Simulation summary

## tetragonal Pb4AuPt3Sr2 (space group P-4m2, no. 115)
GGA-PBEsol results
volume: 25.2 Å³ per atom

## tetragonal Ba5Sb2OTe (space group P4/mmm, no. 123)
LAK results
volume: 40.2 Å³ per atom

## rhombohedral Al4Pt2Ti (space group R-3m, no. 166)
r²SCAN results
volume: 15.7 Å³ per atom

## tetragonal AlNi5Mn (space group P4/mmm, no. 123)
SevenNet-l3i5 (machine-learned potential) results
remark: not the ground state
volume: 12.0 Å³ per atom

## tetragonal Cu2BaO2 (space group I4_1/amd, no. 141), uniaxial strain ∥ [001]: +2%
r²SCAN results
volume: 16.5 Å³ per atom
experiment: unstrained Cu2BaO2 (I41/amd): volume = 16.48 Å³/atom (diffraction)

## cubic CdCu4Zr (space group F-43m, no. 216)
DFT-LDA results
volume: 13.6 Å³ per atom

## LiNbIrAl (space group F-43m)
r²SCAN results
volume: 14.5 Å³ per atom

## trigonal Pd2MoTi3 (space group P-3m1, no. 164), at p = 16 GPa
r²SCAN results
volume: 14.4 Å³ per atom

## LiFe2B2 (space group I4/mmm)
GGA-PBEsol results
volume: 9.3 Å³ per atom

## CsInBiH (space group P3m1), +1% biaxial strain in the (0001) plane
MACE-MPA-0 (machine-learned potential) results
volume: 34.2 Å³ per atom

## triclinic Sb4Ta2O11 (space group P-1, no. 2), under biaxial strain of +3% in the (001) plane
GGA-PBEsol results
volume: 14.9 Å³ per atom

## tetragonal Ir4Cr3 (space group I4/mmm, no. 139)
PET-OMat-S (machine-learned potential) results
volume: 13.4 Å³ per atom

## NpSn3 (space group Pm-3m)
HSE results
volume: 26.1 Å³ per atom
experiment: volume = 24.77 Å³/atom (diffraction)

## orthorhombic WTiO5 (space group Pmc2_1, no. 26), uniaxial strain ∥ [100]: +0.75%
GGA-PBEsol results
volume: 15.9 Å³ per atom

## HfPdHg2 (space group P4/mmm)
AM05 results
volume: 18.5 Å³ per atom

## tetragonal Ga2Ir3V (space group P4/mmm, no. 123), at p = 5 GPa
SevenNet-l3i5 (machine-learned potential) results
volume: 14.1 Å³ per atom

## monoclinic ZnSnPbSe3 (space group P2_1/m, no. 11)
HSE results
volume: 29.2 Å³ per atom

## La2Nb2SiO9 (space group C2/m)
GGA-PBEsol results
volume: 12.8 Å³ per atom

## trigonal V5S6 (space group P-31c, no. 163)
GGA-PBEsol results
volume: 13.8 Å³ per atom

## rhombohedral ZnMn3 (space group R-3m, no. 166)
DFT-LDA results
remark: doubtful
volume: 10.7 Å³ per atom

## hexagonal Ge2Si (space group P-62m, no. 189)
SevenNet-0 (machine-learned potential) results
volume: 18.3 Å³ per atom

## tetragonal U3Si (space group I4/mmm, no. 139)
HSE results
volume: 18.6 Å³ per atom
experiment: U3Si (Pm-3m): volume = 20.52 Å³/atom (diffraction)

## tetragonal InVHf2 (space group P4/mmm, no. 123)
MACE-MPA-0 (machine-learned potential) results
volume: 19.8 Å³ per atom

## Ga6As3P2Sb (space group Cm)
GFN1-xTB (tight binding) results
volume: 25.4 Å³ per atom

## orthorhombic AgSbSe (space group Pnma, no. 62), uniaxial strain ∥ [001]: +0.8%
r²SCAN results
volume: 29.5 Å³ per atom

## monoclinic OsHf2Si2 (space group C2/m, no. 12)
GGA-PBEsol results
volume: 16.3 Å³ per atom

## c-ZrO2
rigid-ion Morse (force field) results
volume: 11.0 Å³ per atom
experiment: volume = 11.34 Å³/atom (diffraction)

## trigonal AgRh3Ir2 (space group P3m1, no. 156), uniaxial strain ∥ [0001]: +0.75%
r²SCAN results
volume: 14.6 Å³ per atom

## cubic Mo15W (space group Pm-3m, no. 221)
HISS+SOC results
volume: 15.4 Å³ per atom

## orthorhombic Sn2Cu2AuNi3 (space group Amm2, no. 38)
r²SCAN results
volume: 14.1 Å³ per atom

## tetragonal Al2Ir3Ta (space group P4/mmm, no. 123), at p = 5 GPa
HSE12s+SOC results
volume: 13.7 Å³ per atom

## rhombohedral ZrV2MgO6 (space group R3, no. 146), treated as non-magnetic
r²SCAN results
volume: 10.4 Å³ per atom